First-principles data

crystal & symmetry & case & experiment & theory & remark & result \\
\hline
eta-AuSn4 & Ccce & +1.6% uniaxial strain along [001], other dimensions held & - & r2SCAN & - & near-Fermi-level density of states (DOS, window half-width ≈ 0.2 eV) 0.411 states/eV per atom; E_strain 2.125 meV per atom; axial stress under uniaxial loading (tensile positive) 1.559 GPa \\
wurtzite LiF & - & - & LiF (NaCl structure, Fm-3m): band gap 13.6 eV & r2SCANh & - & calculated direct gap Eg,dir 9.630 eV \\
Co3Si & P63/mmc & +2.4% uniaxial strain along [0001] & unstrained Co3Si (phase not stated): band gap 0 eV (metallic, no gap) & HISS & - & calculated bandgap energy 0.00 eV \\
V2Ru & P-3m1, no. 164 & - & - & HSE06 & - & volume 13.0 Å³ per atom \\
Pd2FeAu & P4/mmm, no. 123 & - & - & PBEsol+SOC & - & near-Fermi-level density of states (DOS, window half-width ≈ 0.2 eV) 0.689 states/eV per atom; largest on-site spin moment 3.001 μB; magnitude of the largest atomic orbital magnetic moment 0.066 μB \\
Hf2Nb2VN5 & P3m1 & - & - & PBEsol & - & second-order elastic constant C33 772.6 GPa; second-order elastic constant C44 165.2 GPa; Poisson's ratio from the Hill-averaged bulk and shear moduli 0.234; longitudinal sound speed in the polycrystalline material 7.308 km s⁻¹; shear sound speed (polycrystalline) 4.306 km s⁻¹; Debye temperature from elastic constants 646.6 K \\
Be2Zn5S5Te2 & R3m, no. 160 & - & - & HSE06 & - & me* 0.22 m_0 \\
MoVW2 & F-43m, no. 216 & - & - & HSEsol & - & near-Fermi-level density of states (DOS, window half-width ≈ 0.2 eV) 0.331 states/eV per atom; mean Fermi speed 8.602 10⁵ m/s \\
Na2InRhCl6 & R3, no. 146 & lattice fixed to that of Na2LiRhCl6 & - & HSE06 & - & magnetization M 0.20 μ_B/atom \\
HfTiNbSn & P4mm, no. 99 & - & - & LDA & doubtful: it includes the strain energy of another functional's geometry & ΔHf -0.29 eV atom⁻¹ \\
Ta2WB2 & P4/mbm, no. 127 & - & - & r2SCAN & - & basal-plane resistivity due to electron-phonon scattering at 300 K 23.30 μΩ cm; 300 K lattice-scattering resistivity along c 15.13 μΩ cm; dimensionless electron–phonon coupling λel-ph 0.198; average distance an electron travels between collisions at 300 K 13.75 nm \\
BaFeRhP2 & I-4m2, no. 119 & - & - & HSE06 & - & ΔHf -0.76 eV atom⁻¹ \\
LaBN2 & R-3m, no. 166 & - & - & LDA & doubtful & reciprocal of the direction-averaged inverse hole effective mass 0.817 m_0 \\
In7PAs6 & R3m, no. 160 & at a pressure of 6 GPa & - & r2SCAN & - & volume 25.8 Å³ per atom \\
LaZrCo2Sn2 & P-3m1, no. 164 & - & - & RPA@r2SCAN & - & ΔHf -0.55 eV atom⁻¹ \\
IrCu3 & Pmm2, no. 25 & - & - & PBEsol & - & near-Fermi-level density of states (DOS, window half-width ≈ 0.2 eV) 0.699 states/eV per atom; G_VRH 58.23 GPa; Hill-averaged Young's modulus 160.1 GPa; Drude ħω_p (rms average over x, y and z) 5.537 eV; directionally averaged resistivity–mean free path product 7.928 10⁻¹⁶ Ω m²; Poisson's ratio from the Hill-averaged bulk and shear moduli 0.375 \\
LaRu2Zn3 & P6/mmm, no. 191 & - & - & HSE06 & - & calculated bandgap energy 0.00 eV \\
SrCuAgGeSSe3 & P1 & - & - & MACE-MPA-0 (machine-learned potential) & - & ΔHf -0.71 eV atom⁻¹ \\
Hf2IrPd & I4/mmm & - & - & r2SCAN & without LO-TO splitting & ω_max(Γ) 142 cm-1 \\
RbMg4P3 & P4/mmm, no. 123 & - & - & TASK & doubtful & reciprocal of the direction-averaged inverse hole effective mass 0.933 m_0 \\
rutile (TiO2) & - & - & volume 10.39 Å³/atom (diffraction) & GFN1-xTB (tight binding) & - & volume 9.3 Å³ per atom \\
LuSnSbTe4 & R3m, no. 160 & - & - & r2SCAN & doubtful: it includes the strain energy of another functional's geometry & ΔHf -0.66 eV atom⁻¹ \\
Na2LaO6I & R-3, no. 148 & under biaxial strain of +2% in the (11-20) plane & - & r2SCAN & - & E_strain 5.768 meV per atom; half-trace of the in-plane stress tensor (compression negative) 3.215 GPa \\
GdCuMnGe2 & I-4m2, no. 119 & under biaxial strain of -2.4% in the (100) plane & - & PBEsol & - & volume 16.3 Å³ per atom \\